Calculated properties

Task: estimate the r2SCAN result for the (0001) surface of kagome FeSn in P6/mmm (ending in Fe3Sn over 2 Sn).
Answer: vacuum work function 4.72 eV
When FeSn (hexagonal kagome (alternating Fe3Sn and Sn2 layers), P6/mmm) is measured, the work function is 4.1 eV (film, (0001) face, secondary electron cut-off photoemission).

Task: estimate the r2SCAN result for a dilute Sb impurity in cubic Ti3AlN in Pm-3m, #221 (remark: it replaces Al; with a chemical potential of -0.78 eV for the replaced atom).
Answer: solution energy relative to the elemental solute -0.17 eV

Task: estimate the r2SCAN result for tetragonal SrAu2Ge2(001) in I4/mmm, #139 (outermost layer a half-occupied layer of Au, subsurface Ge).
Answer: Δz of surface Au (positive away from the slab center) -0.57 Å

Q: What does r2SCAN give for tetragonal BiAuOTe(001) in P4/nmm, #129 (outermost layer a half-occupied layer of Au, subsurface Te, from the bulk band edges)?
A: The valence band maximum below the vacuum level is 5.10 eV.

Task: estimate the r2SCAN result for a tin–vacancy defect pair (SnIn–VP) in zinc-blende InP in F-43m, #216.
Answer: E_b for Sn_{In}^{+} + Vac_{P}^{+} → (Sn_{In}-Vac_{P})^{2+} (positive if bound) 0.16 eV and E_b for Sn_{In}^{+} + Vac_{P}^{-} → (Sn_{In}-Vac_{P})^{0} (positive if bound) 0.71 eV

Q: What does r2SCAN give for hexagonal Gd2O3(01-11) in P-3m1, #164 (outermost layer O, subsurface Gd)?
A: The specific surface energy is 0.97 J/m2.

Q: What does r2SCAN give for orthorhombic YbPdGa(101) in Pnma, #62 (outermost layer YbPd, subsurface Yb)?
A: The Δz of surface Yb (positive away from the slab center) is -0.04 Å and the Δz of surface Pd (positive away from the slab center) is -0.31 Å.

Task: estimate the r2SCAN result for orthorhombic CaAl2Se2S2(113) in Cccm, #66 (outermost layer CaAl2, subsurface S).
Answer: specific surface energy 0.50 J/m2

Task: estimate the r2SCAN result for a neutral iridium vacancy defect (VIr) in orthorhombic BaIrIn4 in Pmma, #51 (Ir-rich).
Answer: energy of formation 1.24 eV

Task: estimate the HSE06 result for monoclinic Sn2SeS in P21/m, #11.
Answer: calculated monolayer band gap 1.83 eV

Q: What does r2SCAN give for the (110) surface of Ba2Pd5Ge4 in Cmce (ending in Pd over Ge and Ba)?
A: The vacuum work function is 3.33 eV.

Q: What does r²SCAN with HSE06 band edges give for Ti vacancy in Ti2Ni2AlBi in I-42d (in the growth that favours it most) (remark: further charges may be stable)?
A: The energy of defect formation with the Fermi level at the gap centre is 3.34 eV.

Task: estimate the r²SCAN with HSE06 band edges result for nitrogen substituting for sulfur (NS) in tetragonal MgZnS2 in P-4m2, #115 (optimal growth conditions for forming the defect).
Answer: formation energy at the VBM for charge state +2 2.19 eV, formation energy at the VBM for charge state 0 2.78 eV and formation energy at the VBM for charge state -1 3.71 eV

Q: What does r²SCAN+rVV10 give for hexagonal SrPtSb(10-10) in P-6m2, #187 (outermost layer Pt, subsurface Sb and, on the other side, outermost layer Sr, subsurface Sb)?
A: The surface energy averaged over both terminations is 1.14 J/m2 and the azimuthally averaged mean surface stress (tensile > 0) is -0.1 N/m.

Task: estimate the r²SCAN+rVV10 with HSE06 band edges result for lead substituting for bismuth (PbBi) in rhombohedral BiSb3Te6 in R-3m, #166 (optimal growth conditions for forming the defect).
Answer: formation energy at the VBM for charge state 0 0.14 eV and formation energy at the VBM for charge state -1 0.14 eV

Task: estimate the r²SCAN on a learned potential's paths result for aluminum diffusion via vacancies in triclinic Mn4Al11 (path: the easiest).
Answer: E_mig 0.58 eV

Q: What does r²SCAN+rVV10 give for a random alloy of GeSe1.875O0.125 in I-42d (remark: The cell didn't keep the structure that is given, since its atoms moved up to 0.9 Å from their sites, so its values are those of a distorted form)?
A: The volume per atom is 26.4 Å^3/atom.

Q: What does HSE06 give for a sodium–titanium defect pair (NaMg–TiMg) in cubic MgO in Fm-3m, #225 (remark: shallow levels aren't counted)?
A: The highest stable q is 1 e and the lowest charge at which the defect is stable is -1 e.

Task: estimate the HSE06 result for aluminum substituting for zinc (AlZn) in cubic CdZn7Se8 in F-43m, #216 (24g (0.0, 0.25, 0.25)) (remark: further charges may be stable).
Answer: transition level ε(+/0) measured from the VBM 2.19 eV and transition level ε(+/0) measured down from the CBM 0.02 eV

Task: estimate the r²SCAN+rVV10 result for orthorhombic K2PdAs2(010) in Cmcm, #63 (outermost layer K, subsurface 2 As).
Answer: Δz of surface K (positive away from the slab center) -0.05 Å

Q: What does r2SCAN give for orthorhombic Ta4SiC2(130) in Cmcm, #63 (outermost layer Si, subsurface Ta)?
A: The Δz of surface Si (positive away from the slab center) is 0.18 Å.

Q: What does r²SCAN with HSE06 band edges give for indium substituting for cadmium (InCd) in wurtz-stannite Ag2CdGeS4?
A: The number of unpaired spins in charge state +1 is 0.00, the number of unpaired spins in charge state 0 is 1 and the number of unpaired spins in charge state -1 is 0.00.

Task: estimate the r²SCAN+rVV10 with HSE06 band edges result for Li on Mg's site in MgCdTe2 in Pmn21 (remark: further charges may be stable).
Answer: zero-phonon energy for electron capture at a centre of charge 0 2.04 eV

Task: estimate the r²SCAN+rVV10 with HSE06 band edges result for a tellurium vacancy defect (VTe) in monoclinic Mg3Te2Se in Cc, #9 (position 4a, x/a = 0.39, y/b = 0.25, z/c = 0.64) (remark: further charges may be stable).
Answer: transition level ε(2+/0) measured from the VBM 1.63 eV, transition level ε(2+/0) measured down from the CBM 1.57 eV, transition level ε(0/-) measured from the VBM 2.94 eV and transition level ε(0/-) measured down from the CBM 0.27 eV